Calculated properties

* Hf2W2N3 in Imm2, -1% biaxial strain in the (010) plane: r2SCAN volume 11.8 Å³/atom
* C8H9IN2O3 in P-1: r²SCAN+D3(BJ) volume 11.1 Å³/atom
* VO2 in Cmcm, +2.25% biaxial strain in the (001) plane: r2SCAN volume 12.0 Å³/atom [observed: unstrained VO2 (P21/c): volume = 9.84 Å³/atom (diffraction)]
* WNi₂ in Cmcm, ε_biax = +2% in the (001) plane: MACE-MPA-0 (machine-learned potential) volume 12.8 Å³/atom
* Ba₅Hf₄O₁₃ in I4/mmm, -1% uniaxial deformation along [001]: PBEsol volume 14.8 Å³/atom
* AsS₂ in R3̄m: LDA volume 19.1 Å³/atom
* N₃Cl in Cmc2₁, at p = 4 GPa: HSE06+D3 volume 14.4 Å³/atom
* CH₄N₂S in P2₁2₁2, at p = 0.5 GPa: r²SCAN+rVV10 volume 10.1 Å³/atom